Calculations on TiCu2BaS4 (Ama2) with PBE yield a heat of formation of -1.19 eV atom⁻¹.

Calculations on Li4CaBi2 (R-3m) with PBE yield a heat of formation of -0.65 eV atom⁻¹.

Calculations on monoclinic LiBO2 with HSE06 yield a net magnetic moment μ of 0.00 μ_B/atom.

With r2SCAN, we obtain for SrPd2As2 (I4/mmm) a net magnetic moment μ of 0.00 μ_B/atom.

With r2SCAN, we obtain for Sn2Ga2In2Mn6Li (Amm2) a net magnetic moment μ of 0.00 μ_B/atom.

Calculations on Fe2CuO2F4 (P21/c) with r²SCAN+rVV10 yield a highest magnetic moment on any atom of 3.72 μB, a magnetization of 0.00 T and an energy of the lowest non-ferromagnetic order relative to the ferromagnetic state of -126.7 meV per magnetic atom.

Calculations on orthorhombic CeBaO3 (Pnma) with PBE yield a volume per atom of 17.4 A^3/atom. When it is measured, the volume is 16.92 Å³/atom (diffraction).

Calculations on AuCl3 (P21/c) with r²SCAN+D4 yield a ρ_calc of 4.75 g/cm³ and an E_compound − E_competing phases of -88 meV/atom. As measured, it has a density of 4.7 g/cm³.

Calculations on BiPbBa3Cs (Pmc21) with HSE06 yield a computed band gap of 0.37 eV.

Calculations on tetragonal FeLaAsO with r2SCAN yield a ρ_calc of 6.48 g/cm³, an E_compound − E_competing phases of -109 meV/atom and an E_coh per atom of 5.59 eV atom⁻¹.

With r²SCAN+U, we obtain for Co2NaF8 (P-1) a ρ_calc of 3.38 g/cm³ and an E_compound − E_competing phases of 24 meV/atom.

With r2SCAN, we obtain for AlCoGd (R-3m) (remark: the magnetic order is undecided) a highest magnetic moment on any atom of 7.38 μB, a magnetization of 1.31 T and an abs(P(E_F)) of 39 %. As measured, AlCoGd (C14, P63/mmc) has a saturation moment per atom of 2.33 μB.

With r²SCANh, we obtain for RhInS3 (R-3) a computed band gap of 1.69 eV.

Calculations on AuLi2F5 (C2/m) with r2SCAN yield a heat of formation of -2.15 eV atom⁻¹.

With r2SCAN, we obtain for α-Ga2O3 (R-3c) a ρ_calc of 6.46 g/cm³, an E_compound − E_competing phases of 18 meV/atom and an E_coh per atom of 4.91 eV atom⁻¹. Experimentally, it has a density of 6.44 g/cm³ (corundum, calculated from unit cell). Experimentally, Ga2O3 (C2/m) has a cohesive energy of 4.94 eV per atom (heats of formation).

With r²SCAN+rVV10, we obtain for cubic RuTe2 a heat of formation of -0.41 eV atom⁻¹. In the lab, it shows a formation enthalpy of -179 kJ/mol (pyrite type, 298 K).

Calculations on NiLa2BaO5 (I4/mcm) with PBE yield a heat of formation of -2.60 eV atom⁻¹.

With HSE06, we obtain for CaBiBrCl (R-3m) a computed band gap of 1.08 eV.

Calculations on HfNiAu (I4mm) with r2SCAN yield a heat of formation of -0.55 eV atom⁻¹.

Calculations on LaRb3I2Br4 (R-3m) with HSEsol yield a heat of formation of -1.91 eV atom⁻¹.

With r2SCAN, we obtain for BaB2O4 (Pnnm) a computed band gap of 5.45 eV. Measurements on BaB2O4 (β, R3c) find a band gap of 6.2 eV.

With r²SCAN+rVV10, we obtain for bonacinaite (ScAsO4·2H2O) a net magnetic moment μ of 0.00 μ_B/atom.

Calculations on Ag2NiFeF7 (Imma) with r²SCAN+U yield a volume per atom of 13.2 A^3/atom.

Calculations on Ga3CuNi2Sc3 (P-62m) with r2SCAN yield a shear modulus of elasticity of 58 GPa and an E-modulus of 150 GPa.

With r²SCAN+U+rVV10, we obtain for CoWCl5 (C2221) a volume per atom of 24.1 A^3/atom.

Calculations on Ag17Te2 (P-1) (non-spin-polarized) with r²SCAN+rVV10 yield a computed band gap of 0.00 eV.

Calculations on Pt3Li4O8 (P4332) with r2SCAN yield a ρ_calc of 8.11 g/cm³, an E_compound − E_competing phases of 51 meV/atom and an E_coh per atom of 4.35 eV atom⁻¹.

Calculations on Fe2GeO4 (Fd-3m) with r²SCAN+U yield a heat of formation of -1.72 eV atom⁻¹.

Calculations on Ta2FeO6 (R3) with PBE yield a heat of formation of -2.38 eV atom⁻¹.

Calculations on VSbOF5 (I4mm) with r²SCAN+U yield a volume per atom of 22.1 A^3/atom.

Calculations on NaV2O5 (Pmmn) with r²SCAN+rVV10 yield a ρ_calc of 3.62 g/cm³, an E_compound − E_competing phases of -20 meV/atom and an E_coh per atom of 5.76 eV atom⁻¹. Measurements on NaV2O5 (α', Pmn21) find a density of 3.42 g/cm³ (directly measured density).

Calculations on Rb2FeF4 (I4/mmm) with r²SCAN+U yield a highest magnetic moment on any atom of 3.44 μB, a magnetization of 0.00 T and an energy of the lowest non-ferromagnetic order relative to the ferromagnetic state of -25 meV per magnetic atom.